Computed values

PET-OMAD-S (machine-learned potential) gives Ag3PtSc4 (#123) (remark: without LO-TO splitting) a highest zone-center phonon of 253 cm-1.

r2SCAN+D3(BJ) predicts that C6H2B2Cl2Se4 (#2) has a formation energy of -0.1 eV/atom.

DFT-r2SCAN predicts that UBC (Cmcm) (+2.4% biaxial strain in the (001) plane) has a longest distance from B to its first shell of neighbours of 1.592 Å and a strain normal to the (001) plane of -1.910 %.

DFT-HSE06 predicts that WFe5Si4 (#123) has a formation energy of 0.1 eV/atom.

r2SCAN+rVV10 gives CdClI (C2/m) a theoretical smallest direct gap of 3.132 eV.

DFT-PBEsol predicts that Fe2MnSi (#131) has a volume of 11 Å³/atom. When Fe2MnSi (Fm-3m) is measured, the volume is 10.92 Å³/atom (diffraction).

SevenNet-l3i5 (machine-learned potential) predicts that V2OF5 (#5) has a volume of 14 Å³/atom.

DFT-PBEsol predicts that Ag3Au3Sn2 (R3m) has a theoretical band gap of 0.0 eV.

CHGNet 0.3.0 (machine-learned potential) gives cubic strontium ferrate(IV) ((111) in-plane biaxial strain of +2%) an energy relative to the unstrained cell of 6.082 meV/atom and a mean in-plane stress, positive in tension of 3.889 GPa.

DFT-PBEsol gives CdLa2MnO6 (R-3) a hole mass (harmonic mean over directions) of 2.835 m_e, a shear modulus (Hill average) of 36.60 GPa, a Young's modulus (Hill average) of 101.3 GPa, an elastic constant C11 of 237.7 GPa, an elastic constant C12 of 127.0 GPa and an elastic constant C13 of 90.18 GPa.

MACE-MPA-0 (machine-learned potential) gives MnNi3 (I4/mmm) a volume of 11 Å³/atom. Experiment gives MnNi3 (Pm-3m) a volume of 11.60 Å³/atom (diffraction).

SevenNet-l3i5 (machine-learned potential) predicts that La4CoBi2 (I4/mmm) has a volume of 34 Å³/atom.

DFT-PBEsol predicts that CoRu3W4 (#139) (in the unit cell of Ta4Ru3Co) has a density of states within about 0.2 eV of the Fermi level of 1.370 states/eV per atom, a spin polarisation near the Fermi level of -11.90 % and a largest spin moment on one atom of 1.143 μB.

DFT-r2SCAN gives Hf4N (#64) (under 2.5 GPa pressure) a lattice constant a of 6.339 Å, a lattice constant b of 11.17 Å, a lattice constant c of 5.111 Å, a density of 13.36 g/cm³, a mean distance to the nearest neighbour of 2.209 Å and a shortest distance from N to its first shell of neighbours of 2.203 Å.

MS-B86bl predicts that ScCrO4 (Cmcm) has a magnetic moment of 0.2 μB/atom.

r2SCAN+SOC gives YS (Fm-3m) (on the lattice of LaS) a density of states within about 0.2 eV of the Fermi level of 0.539 states/eV per atom.